When Ba<sub>5</sub>Bi<sub>2</sub>O<sub>2</sub> (C2/m, No. 12) is calculated with r2SCAN, the volume is 31.9 Å³/atom. We ran r2SCAN on LaTb<sub>4</sub>S<sub>6</sub> (Cmcm, No. 63) and found that its volume is 23.0 Å³/atom. We ran r2SCAN on CdZn<sub>3</sub>S<sub>4</sub> (P3m1, No. 156) and found that its volume is 20.9 Å³/atom. When BaZnOSe (Cmcm, No. 63) is calculated with r2SCAN, the volume is 20.9 Å³/atom. We ran r2SCAN+rVV10 on Cu<sub>3</sub>SbTe<sub>4</sub> (C2/m, No. 12) and found that its volume is 23.4 Å³/atom. As measured, ZnO (P63mc) has a volume of 11.90 Å³/atom (293 K, diffraction). We ran B3LYP on rock-salt ZnO (Fm-3m, No. 225) and found that its volume is 10.1 Å³/atom. We ran r2SCAN on Hf<sub>2</sub>ZrC<sub>2</sub> (R-3m, No. 166) and found that its volume is 15.2 Å³/atom. We ran r2SCAN on Zr<sub>4</sub>NiGe (P4/mcc, No. 124) and found that its volume is 19.4 Å³/atom.